Calculated properties

Within r2SCAN+U, NiVO4 in C2/c is found to have a formation energy of -1.70 eV per atom. BaLaGa3O7 in Cmm2 was studied in r2SCAN, quasi-harmonic to first order, where its mean linear thermal expansion at 300 K by r2SCAN equals 7.3 10⁻⁶/K, its mean linear thermal expansion from 300 to 1000 K by r2SCAN equals 8.4 10⁻⁶/K, its mean Grüneisen parameter at 300 K by r2SCAN equals 1.04 and its thermal pressure coefficient at 300 K by r2SCAN equals 2.25 MPa/K. Within r2SCAN+rVV10, MgHg2ZnS4 in I-4 is found to have a bulk modulus of 66 GPa. Within DFT (r2SCAN), BaPbTeO6 in P312 is found to have a shear modulus of 34 GPa and a Young's modulus of 91 GPa. CsSc(SO4)2 in P-3m1 was studied in hybrid DFT (HSE06), where its theoretical least direct gap equals 6.25 eV. Within r2SCAN+U, BaCuInF7 in P21/c is found to have a volume of 14.2 Å³ per atom. anti-Th3P4-type Tb4Bi3 was studied in PBEsol, quasi-harmonic to first order, where its mean linear thermal expansion at 300 K by PBEsol equals 12.9 10⁻⁶/K, its mean linear thermal expansion from 300 to 1000 K by PBEsol equals 13.3 10⁻⁶/K, its mean Grüneisen parameter at 300 K by PBEsol equals 1.70 and its thermal pressure coefficient at 300 K by PBEsol equals 2.50 MPa/K. ZrMoN in P4/nmm was studied in DFT (r2SCAN), where its net magnetic moment equals 0.00 μB per atom. BaIn2Te4 in Cccm was studied in DFT (r2SCAN) (remark: without LO-TO splitting), where its highest zone-center phonon frequency equals 193 cm⁻¹. Ag3Te2 in P-421m was studied in Boltzmann equation in the hybrid HSE06, where its mean width of the phonons, as a share of their frequency, in HSE06 at 300 K equals 10.5 %. Within AMSET without the carriers' screening of phonons (r2SCAN's bands fitted to HSE06's, with spin-orbit coupling), BaCu2GeS4 in P3121 is found to have a mobility of electrons at 600 K by AMSET of 30 cm²/(V s), a peak power factor with electrons at 600 K by AMSET of 8.4 μW/(cm K²), a Seebeck coefficient with 10¹⁹ electrons per cm³ at 600 K by AMSET of -336 μV/K, a peak figure of merit with electrons at 600 K for an assumed lattice of 0.40, a mobility of electrons at 600 K by AMSET along the second-best axis of 30 cm²/(V s) and a rate at which polar phonons scatter electrons in the pure crystal at 600 K of 111.8 per ps. Within r2SCAN+rVV10, CaY3Se4 in Cmmm is found to have a net magnetic moment of 0.00 μB per atom. Within DFT (r2SCAN), the (1-20) surface of Hf7N8 in P-1 is found to have a surface energy of 1.61 J/m². Pr4N3 in R-3m was studied in DFT (PBEsol), where its shear modulus equals 29 GPa and its Young's modulus equals 79 GPa. Within isotropic Eliashberg theory in r2SCAN, InGeO2 in R3m is found to have a superconducting temperature by isotropic Eliashberg theory of 9.8 K. Within Boltzmann equation in r2SCAN, Ca2Hf7O16 in R-3 is found to have a share of the lattice thermal conductivity that is tunnelling between modes at 300 K by the Boltzmann equation in r2SCAN of 13.30 %, a ratio of the best direction's lattice thermal conductivity to the worst's at 300 K by the Boltzmann equation in r2SCAN of 1.01, a lattice thermal conductivity in r2SCAN at 300 K in the worst direction of 4.74 W/(m K), a mean width of the phonons, as a share of their frequency, at 300 K by the Boltzmann equation in r2SCAN of 2.67 % and a mean lattice thermal conductivity at 300 K by the Boltzmann equation in r2SCAN of 4.75 W/(m K). TlGaTe2 in I4/mcm was studied in DFT (r2SCAN), where its density-of-states mass of the electrons equals 0.95 mₑ, its density-of-states mass of the holes equals 1.00 mₑ, its electrons' least distance to the next band, among the states near their edge equals 0.63 eV, its electron mass in the lightest direction equals 0.35 mₑ, its electron mass in the heaviest direction equals 0.42 mₑ and its distance from the electrons' edge to the other spin's equals 0.00 eV. Within r2SCAN+rVV10, Mg2HgTe3 in Cc is found to have a formation energy of -0.73 eV per atom. Within the RPA on the volume (on r2SCAN's orbitals), ScAu2 in I4/mmm is found to have a volume by the RPA of 18.06 Å³ per atom. Within r2SCAN+rVV10, O1-LiTiS2 is found to have a plasma frequency along a of 2.97 eV, a plasma frequency along b of 2.97 eV, a plasma frequency along c of 1.26 eV and a highest plasma frequency of any direction of 2.97 eV. Ag2HgGeSeS3 in Pc was studied in r2SCAN+rVV10, where its volume equals 23.5 Å³ per atom. Within DFT (r2SCAN), CaRhGa6 in P4/mmm is found to have a phonon-limited resistivity at 300 K along the best direction of 18.71 μΩ cm. Within the Bethe-Salpeter equation for an X-ray absorption spectrum (on r2SCAN's bands), BaSr11Al4O16F4 in P422 (remark: at one of F's 2 sites) is found to have a cross-section at the first peak of the F K edge by the Bethe-Salpeter equation of 2.38 Mb. Mg2VO3 in P-3m1 was studied in Meep, on r2SCAN+U with the gap of HSE06, where its wire-grid extinction ratio at 193 nm equals 2.2 dB and its wire-grid transmittance at 193 nm equals 84 %. HgAl2S4 in I-4 was studied in hybrid DFT (HSE06), where its theoretical band gap equals 3.23 eV. Mg4In2N in I41/amd was studied in r2SCAN+rVV10, where its density equals 4.49 g/cm³, its energy above competing phases equals 11 meV/atom, its cohesive energy equals 2.90 eV/atom and its states at Fermi level equals 0.13 per eV per atom. YGaO3 in R-3 was studied in DFT (r2SCAN), where its density equals 5.76 g/cm³, its energy above competing phases equals 162 meV/atom and its cohesive energy equals 5.97 eV/atom. Within hybrid DFT (HSE06), Sr2BeO3 in Cmce is found to have a theoretical band gap of 5.51 eV. Within r2SCAN+rVV10 with independent particles and HSE06's gap, where absorption reaches 1 per μm, SrCu2O2 in I41/amd is found to have a photon energy at which absorption reaches 1 per μm of 3.13 eV. Within r2SCAN+rVV10, the (100) surface of Pb2P2S6 in P21/c is found to have a surface energy of 0.31 J/m². Within G₀W₀@r2SCAN, with spin-orbit coupling where it matters, at 300 K, scheelite ZrGeO4 is found to have a density-of-states mass of the holes by G0W0 of 7.54 mₑ. In experiments on ZnP2 (P21/c), the band gap is 1.6 eV (a direct gap, at an unstated temperature, from exciton absorption spectra). Within r2SCAN+rVV10, β-ZnP2 in P21/c is found to have a theoretical least direct gap of 0.94 eV.